Simulation summary

monoclinic In₅GaAsP₂Sb₃ (Pm), sheared by +3.6% between the [010] and [001] axes by DFT (PBEsol) → mean NN distance 2.603 Å, shortest As–X distance (X in the first shell) 2.629 Å, distance from As to its farthest first-shell neighbor 2.666 Å
cubic VCo₂Ge (Fm-3m) by DFT-LDA → computed electronic band gap 0.00 eV
cubic TiO₂ (Fm-3m), at a pressure of 6 GPa by r2SCAN meta-GGA → lattice parameter along the a axis 4.761 Å, mass per unit volume 4.917 g cm⁻³, mean NN distance 2.061 Å, minimum Ti–neighbor distance d_min 2.061 Å; vs observed: TiO2 (rutile, P42/mnm) at ambient pressure: density = 4.24 g/cm³ (specific gravity of mineral)
CaMg2PBi (P3m1), +3.6% biaxial strain in the (11-20) plane by LAK → harmonic average of the effective mass of holes over crystal directions 0.202 m_e, strain energy Es 18.18 meV per atom, mean in-plane stress σ∥ (positive = tensile) 2.971 GPa
RuO2 (Pa-3) by vdW-DF-cx → DOS near EF (about ±0.4 eV) 0.487 states/eV per atom
monoclinic Hf₂WMoN₄ (C2/m) by MS2 → DOS near EF (about ±0.2 eV) 0.241 states/eV per atom
Mo2S3Se (P3m1), +3% uniaxial strain along [1-100] by MACE-MPA-0+D3(BJ) (machine-learned potential) → average volume per atom 18.7 Å^3/atom
tetragonal SnCdS₂ (P4mm), at a pressure of 1 GPa by DFT-LDA → ⟨vF⟩ 4.614 10⁵ m/s
rhombohedral TaTiSi₂ (R-3m) by r2SCAN meta-GGA → DOS near EF (about ±0.2 eV) 0.548 states/eV per atom, ⟨vF⟩ 4.510 10⁵ m/s
monoclinic Hf₂TiVO₈ (Cm), +1% (100) biaxial strain by DFT (PBEsol) → maximum spin magnetic moment on a single atom 0.718 Bohr magnetons, strain energy Es 2.061 meV per atom, mean in-plane stress σ∥ (positive = tensile) 2.537 GPa
monoclinic HfCl₄ (P2/c), uniaxially strained by -1% along [001] by PBE+D3(BJ) → distance from Cl to its farthest first-shell neighbor 2.649 Å, average strain perpendicular to the loading direction 0.274 %
HfZrSe4 (P21/m), -2% uniaxial strain along [100] by DFT (PBE) → average volume per atom 23.4 Å^3/atom
rhombohedral Eu₄SrBr₁₀ (R-3m) by PBE+U → formation energy per atom -2.45 eV per atom
tetragonal MgO (P4₂/mnm) by HSE06@PBE → computed minimum direct band gap 5.067 eV; vs observed: MgO (Fm-3m): band gap = 7.8 eV (direct)
Pb2TiSnO6 (Pmm2), +1.5% biaxial strain in the (100) plane, other dimensions held by MACE-MPA-0 (machine-learned potential) → strain energy Es 4.129 meV per atom, mean in-plane stress σ∥ (positive = tensile) 3.068 GPa
HfSi4Ge5 (I-4m2) by r2SCAN meta-GGA → DOS near EF (about ±0.2 eV) 0.158 states/eV per atom
monoclinic AgNiCu₂ (Cm) by SevenNet-0 (machine-learned potential) → average volume per atom 13.1 Å^3/atom
monoclinic Ti₂Ni₂GeSi₃ (Pm) by DFT (PBE) → shortest Ti–X distance (X in the first shell) 2.582 Å, distance from Ti to its farthest first-shell neighbor 3.058 Å
orthorhombic ScB₃N₄ (Imm2) by PBE+D3(BJ) → average volume per atom 9.3 Å^3/atom
tetragonal NbWCr₂N₂ (P4/nmm), P4/nmm ordered phase, 50% dissimilar pairs by PET-OMat-S (machine-learned potential) → average volume per atom 11.0 Å^3/atom
monoclinic ZrTi₆N₇ (C2/m), -1.5% (001) biaxial strain by DFT (PBE) → computed electronic band gap 0.00 eV
L12 Ni₃Au by r2SCAN meta-GGA → elastic constant C12 167.9 GPa, elastic constant C44 95.77 GPa, maximum spin magnetic moment on a single atom 0.670 Bohr magnetons, ν_VRH 0.340, polycrystalline longitudinal elastic wave velocity vl 4.829 km s⁻¹, polycrystalline shear wave velocity 2.380 km s⁻¹
BaNiGaF7 (C2/c) by r2SCAN meta-GGA → maximum spin magnetic moment on a single atom 1.770 Bohr magnetons
cubic CaF₂ (Fm-3m), +2% (001) biaxial strain by r2SCAN meta-GGA (remark: without LO-TO splitting) → ω_max(Γ) 325 cm⁻¹; vs observed: unstrained CaF2 (fluorite, Fm-3m): highest zone-centre phonon = 320 cm⁻¹ (Raman spectroscopy)
orthorhombic Mg₁₄ZnIn (Amm2) by WC (remark: doubtful: it includes the strain energy of another functional's geometry) → formation energy per atom -0.02 eV per atom
trigonal SnSi₃C₄ (P3m1) by PET-OMat-S+D3(BJ) (machine-learned potential) → elastic constant C44 124.5 GPa
hexagonal TaWS₄ (P-6m2) by PBE+D3(BJ) → lattice parameter along the a axis 3.228 Å, length of lattice vector c 12.03 Å, mass per unit volume 7.542 g cm⁻³, mean NN distance 2.437 Å
27R-SiC (R3m), +1.6% uniaxial strain along [11-20] by DFT (PBEsol) → lattice parameter along the a axis 3.082 Å, length of lattice vector c 67.89 Å, mass per unit volume 3.188 g cm⁻³, mean NN distance 1.886 Å, shortest C–X distance (X in the first shell) 1.885 Å, distance from C to its farthest first-shell neighbor 1.899 Å; vs observed: unstrained SiC (27R, R3m): a = 3.073, c = 67.86 Å, density = 3.21 g/cm³
trigonal MgCd₅Se₃Te₃ (P3m1) by optB86b-vdW → computed minimum direct band gap 0.299 eV
Cd3Zn2S5 (R3m), +2% uniaxial strain along [11-20], other dimensions held by DFT (PBE) → electron band mass 0.13 m_e
InB5N3P3 (Amm2) by r2SCAN+D3(BJ) → formation energy per atom 0.02 eV per atom
cubic ScPb₂BiO₆ (Fm-3m) by r2SCAN meta-GGA (remark: doubtful) → harmonic average of the effective mass of holes over crystal directions 1.556 m_e